First-principles data

[PBEsol] CdAuAlS4 (R3m): E_form = -0.4 eV per atom
[LDA] cubic PbTiO3 (Pm-3m), started as Pm-3m (remark: without LO-TO splitting): highest Γ-point phonon frequency = 509 cm⁻¹; vs measured: PbTiO3 (tetragonal perovskite, P4mm): highest zone-centre phonon 626.8 cm⁻¹ (ceramic, 300 K, unpolarised Raman)
[PBE+U] Ag2VAlO4 (Imma): a = 6.113 Å, b-axis lattice constant = 6.479 Å, lattice constant c = 9.122 Å
[TPSS] ScCdInC2 (P-4m2): atomic volume = 18 Å³/atom
[r2SCAN] Hg3S2Se (P3m1): atomic volume = 27 Å³/atom
[optB88-vdW] TiIrCo2 (P4/mmm): density of states within about 0.2 eV of the Fermi energy = 1.102 states/eV per atom, ⟨v_F⟩ = 3.037 10⁵ m/s
[MACE-MPA-0 (machine-learned potential)] MgCN2 (R-3m) (remark: without LO-TO splitting): highest Γ-point phonon frequency = 2101 cm⁻¹
[PBEsol] Pb2CaFeO4 (Pmmm): a = 3.499 Å, b-axis lattice constant = 4.277 Å, lattice constant c = 8.174 Å, mass per unit volume = 7.796 g/cm^3, average nearest-neighbor distance = 2.123 Å